Computed values

The (010) surface plane of ReW3 [Immm] (8.9 Å thin film) was studied in WC, where its work function φ equals 5.12 eV.
Within DFT (r2SCAN), a 2D sheet of graphite (C) [P63/mmc] (1-layer slab) (remark: doubtful) is found to have a work function φ of 4.30 eV. In the lab, C (graphene monolayer, P63/mmc) shows a work function of 4.4 eV (monolayer, UPS).
The (001) surface plane of B20 NiSi (8.9 Å thin film) was studied in DFT (PBEsol), where its work function φ equals 4.78 eV. Experiment gives NiSi (Pnma) a work function of 4.82 eV.
The (11-20) surface plane of ordered NiP0.5As0.5 [P-6m2] (7.0 Å thin film) was studied in DFT (PBEsol), where its work function φ equals 5.04 eV.
The (100) surface plane of FeB-type HfSi (17.0 Å thin film) was studied in DFT (PBE), where its work function φ equals 2.76 eV.
A 2D sheet of 1T-TaS2 (2L) was studied in r2SCAN+D3(BJ), where its work function φ equals 5.13 eV. As measured, TaS2 (P-3m1) has a work function of 5.2 eV.
The (11-20) surface plane of MoTiN [P3m1] (6.0 Å thin film) was studied in DFT (PBEsol), where its work function φ equals 3.55 eV.
The (100) surface plane of PbK2PCl [Cmmm] (6.5 Å thin film) was studied in DFT (PBEsol), where its work function φ equals 2.59 eV.
The (010) surface of ZrTi3N4 [C2/m] (6.1 Å film) was studied in r2SCAN+D3(BJ), where its work function φ equals 2.99 eV.
The (100) surface plane of Cu2As [P4/nmm] (3.7 Å thin film) was studied in DFT (PBEsol), where its work function φ equals 4.97 eV.
Within DFT (PBEsol), the (11-20) surface plane of NiCoSi4 [R-3m] (7.5 Å thin film) is found to have a work function φ of 5.03 eV.
Within DFT (r2SCAN), the (11-20) surface plane of TaTiCN [R3m] (6.1 Å thin film) is found to have a work function φ of 3.78 eV.
The (111) surface plane of face-centered cubic Ba (14.3 Å thin film) was studied in MS2, where its work function φ equals 2.40 eV. As measured, Ba (Im-3m) has a work function of 2.49 eV (polycrystal, averaged literature data).
Within DFT (LDA), the (110) surface plane of Al2CuIr [P4/mmm] (12.6 Å thin film) is found to have a work function φ of 4.99 eV.
Within DFT (PBEsol), a (111) surface slab of Au (approximately 12 Å thick, with Al on the outermost Au sites) is found to have a work function φ of 4.31 eV.
A (10-10) surface slab of NbN (with a thickness of about 10 Å) was studied in DFT (LDA), where its work function φ equals 3.92 eV.